Computed values

KZnAs in P6̄m2 by DFT (r2SCAN) -> volume 26.4 Å³/atom; vs measured: KZnAs (P63/mmc): volume = 26.43 Å³/atom (diffraction)
AgCuI₂ in I4̄2d by r2SCAN+rVV10 -> bulk modulus 39 GPa
NaAuTe in P6₃/mmc by r2SCAN+rVV10 -> shear modulus 13 GPa, Young's modulus 36 GPa
TaCoB in Pnma, no spin by DFT (r2SCAN) -> density 12.91 g/cm³, cohesive energy 6.86 eV/atom, states at Fermi level 0.707 per eV per atom
BiCrS₃ in Pnma by DFT (r2SCAN) -> formation energy -0.74 eV/atom
CoFeSeS3 in Pm by DFT (r2SCAN) -> net magnetic moment 0.17 μB/atom
KCr₂F₆ in I4̄m2 by r2SCAN+U -> calculated least direct gap 1.12 eV
SiP2 in Pmc21 by r2SCAN+rVV10 -> formation energy -0.14 eV/atom
BaHg2Sb2 in Pnma by DFT (r2SCAN) -> volume 31.8 Å³/atom
LiCrBO₃ in P1̄ by r2SCAN+U -> net magnetic moment 0.00 μB/atom
B₅PSe₂S₂ in P3m1 by r2SCAN+rVV10 -> formation energy -0.34 eV/atom
HfPtCu in Cmcm, compare: elements by DFT-PBEsol -> band gap in PBEsol 0.00 eV
CsKNiAs₂ in Cmcm by DFT (r2SCAN) -> volume 30.2 Å³/atom
NdCuGa in Pnma by DFT-PBE (remark: 4f moments left out) -> net magnetic moment 0.00 μB/atom
BaCaSn in P4/nmm by hybrid DFT (HSE06) -> calculated band gap 0.64 eV
MnCrF₅ in C2/c by r2SCAN+U (remark: the magnetic order is undecided) -> largest atomic moment 4.18 μB, magnetisation 1.03 T, lead of parallel spins over the best other order 0.0 meV per magnetic atom